Sr₂NH in R3̄m, rhombohedral by r2SCAN → mass density 3.99 g/cm³, ΔE vs. competing phases -33 meV atom⁻¹, cohesive energy (E_coh) 3.44 eV per atom
NaB₃C in Pnma, orthorhombic by HSE06 → theoretical minimum direct energy gap 2.01 eV
AcAl₂Ge₂ in P3̄m1, trigonal by r2SCAN → bulk modulus 69 GPa
MnAu₄ in P3̄m1, trigonal by r2SCAN → mass density 16.26 g/cm³, ΔE vs. competing phases 120 meV atom⁻¹, cohesive energy (E_coh) 3.46 eV per atom, total density of states (TDOS) at EF 0.35 per eV per atom [experimental value: MnAu4 (ordered tetragonal, I4/m): density = 16.7 g/cm³]
Y₂ScH₃Te₃ in P6̄2m, hexagonal by r²SCAN+rVV10 → shear modulus μ 57 GPa, tensile modulus 138 GPa
Co3FeO4 in I222 by r²SCAN+U → mass density 5.13 g/cm³, ΔE vs. competing phases 57 meV atom⁻¹
SnSi₄Se₂S₄ in I4̄m2, tetragonal by HSE06 → theoretical bandgap energy 2.76 eV
CuAsCl in R3̄m, rhombohedral by r2SCAN → mass density 4.48 g/cm³, ΔE vs. competing phases -24 meV atom⁻¹, cohesive energy (E_coh) 3.13 eV per atom
K₂P₃ in Fddd, orthorhombic by DD-RSH-CAM → theoretical bandgap energy 2.30 eV
RbCdF₃ in I4/mcm, tetragonal by r²SCAN+rVV10 → formation enthalpy -2.75 eV per atom
YCo₂B₂ in I4/mmm, tetragonal by r2SCAN → V/N 11.8 Å^3/atom [experimental value: volume = 11.84 Å³/atom (diffraction)]
Fe₃Sn₂F₁₃ in P1̄, triclinic by PBE → formation enthalpy -2.21 eV per atom
Cu₄Mg₅S₇ in P3̄m1, trigonal by HSE06 → theoretical minimum direct energy gap 2.82 eV
BaSrRu2O6 in P4/mmm by r2SCAN → V/N 12.6 Å^3/atom
Ra₅PdTl₂ in Fmmm, orthorhombic by r2SCAN → V/N 46.0 Å^3/atom
HgPtF6 in R-3 by PBE → V/N 15.4 Å^3/atom
Pr₂NiMnO₆ in P2₁/c, monoclinic by r2SCAN → V/N 11.5 Å^3/atom
TiNbTe₄ in P2/m, monoclinic by r²SCAN+rVV10 → mass density 6.62 g/cm³, ΔE vs. competing phases 25 meV atom⁻¹, cohesive energy (E_coh) 4.28 eV per atom, total density of states (TDOS) at EF 0.59 per eV per atom
high-temperature hexagonal BaAl₂O₄ by PBE → net magnetic moment μ 0.00 Bohr magnetons per atom
CsS in Immm by PBE → formation enthalpy -0.97 eV per atom
KSc(CO₃)₂ in R3̄, rhombohedral by HSE06 → formation enthalpy -2.21 eV per atom
Na₂AgI₄ in C2/m, monoclinic by r2SCAN → mass density 4.58 g/cm³, ΔE vs. competing phases 34 meV atom⁻¹, cohesive energy (E_coh) 2.34 eV per atom
CsNaIn₂Te₄ in P4/nbm, tetragonal by r²SCAN+rVV10 → V/N 35.1 Å^3/atom
Ag₃AuTe₂ in P1̄, triclinic by HSE06 → theoretical minimum direct energy gap 0.95 eV [experimental value: Ag3AuTe2 (cubic petzite, I4132): band gap = 0.58 eV (powder, 300 K, UV-Vis-NIR diffuse reflectance)]
DyIrSn in P6̄2m, hexagonal by r2SCAN → V/N 20.9 Å^3/atom
PbF₃ in R3̄m, rhombohedral by r²SCAN+rVV10 → V/N 14.4 Å^3/atom
Sr₂MgIrO₆ in I4/m, tetragonal by r²SCAN+rVV10 → theoretical bandgap energy 0.35 eV
Lu₄IrAu₃ in Im3̄m, cubic by r2SCAN → net magnetic moment μ 0.00 Bohr magnetons per atom
BrCl in Cmcm, orthorhombic by rev-vdW-DF2 → theoretical minimum direct energy gap 1.70 eV
TbPt₃Ge₄ in C2/m, monoclinic by r2SCAN → V/N 17.9 Å^3/atom
PdBi₂ in Pa3̄, cubic, compare: structure by LDA against the same structure → LDA energy relative to the lower-energy structure reported for its trial 49 meV atom⁻¹
RhGe3P3 in Cm by r²SCAN with spin-orbit coupling → valley splitting Δv of the valence band edge at the r²SCAN level 10 meV